Simulation summary

[vdW-DF3-opt1] Mo3In (space group P4/mmm): volume = 16.9 Å³ per atom
[r²SCAN] HgZn2SSe2 (space group Cm): volume = 23.6 Å³ per atom
[rVV10] Pt2S3Te (space group P3m1), -1.5% equibiaxial strain in (0001): volume = 20.7 Å³ per atom
[LDA] Ag2ZnGeTe4 (space group I-42m): volume = 28.9 Å³ per atom
[r²SCAN+SOC] Hf2Sn2SeS (space group P4mm): volume = 21.0 Å³ per atom
[HSE12s] PdLiIn2 (space group Fm-3m): volume = 17.5 Å³ per atom
[optB88-vdW] double perovskite Ba2LuSbO6: volume = 14.9 Å³ per atom
[r²SCAN] Y3AgZn2 (space group P4/mmm): volume = 23.0 Å³ per atom
[rMS-RPBEl] tetragonal SrHfO3 (space group I4/mcm): volume = 13.9 Å³ per atom
[r²SCAN+SOC] SrLa2Ga3 (space group P4/mmm): volume = 27.7 Å³ per atom
[LDA] CuAgGeS2Te (space group P1): volume = 21.7 Å³ per atom
[r²SCAN] Rb4KH5 (space group R-3m), -1% equibiaxial strain in (0001): volume = 25.8 Å³ per atom
[PBEsol] NiPtAu8 (space group P4/m): volume = 16.1 Å³ per atom
[SevenNet-l3i5 (machine-learned potential)] calcia, +1.6% equibiaxial strain in (111): volume = 14.5 Å³ per atom [observed: unstrained CaO (Fm-3m): volume 13.92 Å³/atom (300 K, diffraction)]
[PBEsol] Ga2AlBSb4 (space group I-42m): volume = 25.6 Å³ per atom
[LDA] ZrIr2Ga (space group P4/mmm): volume = 15.2 Å³ per atom